DFT results

PET-MAD-S 1.6+D3(BJ) (machine-learned potential) predicts that Fr3LaF6 [No. 87] (remark: without LO-TO splitting) has a highest optical phonon frequency at Γ of 418 cm⁻¹.

r2SCAN+D3(BJ) predicts that CdTiO3 [R3c] has an atomic volume of 11.2 Å3/atom. When CdTiO3 (Pna21) is measured, the volume is 11.03 Å³/atom (diffraction).

SevenNet-0 (machine-learned potential) predicts that YHfZn2 [No. 123] has a formation energy of -0.24 eV atom⁻¹.

HISS gives VPbO2 [No. 166] a magnetization M of 0.49 μB/atom.

DFT (PBEsol) gives ScInSe2 [No. 194] ((0001)-plane biaxial strain: +2%, cell clamped out of plane) a lowest optical phonon frequency at Γ (imaginary shown as negative) of 38.58 cm⁻¹.

HSE12s predicts that MoIr [No. 65] (remark: doubtful: it relaxed to a cell whose proportions differ from the given one's by over 8%; without LO-TO splitting) has a highest optical phonon frequency at Γ of 281 cm⁻¹.

DFT (PBEsol) gives IrGa2 [No. 71] an atomic volume of 16.8 Å3/atom. Measurements on IrGa2 (Cmcm) find a volume of 15.32 Å³/atom (diffraction).

N12 gives Sn2PbO6 [No. 8] an electron band mass of 0.22 m₀.